Compound & Space group & System & Functional & Remark & Calculated bandgap energy [eV] & observed \\
\hline
monoclinic Pb$_{5}$BaO$_{6}$ & C2/m, No. 12 & - & DFT-r2SCAN & - & 0.9 & - \\
tetragonal LaKI$_{4}$ & P4/mmm, No. 123 & - & DFT-HSE06 & doubtful: two programs disagree under PBEsol & 2.7 & - \\
Fe4CoGa5 & P4/mmm & -2% biaxial strain in the (001) plane & PBEsol+DMFT & - & 0.0 & - \\
orthorhombic-II hafnium dioxide & - & +2% strain along [010], no Poisson relaxation & optB88-vdW & - & 3.6 & unstrained HfO2 (P21/c): band gap = 5.9 eV \\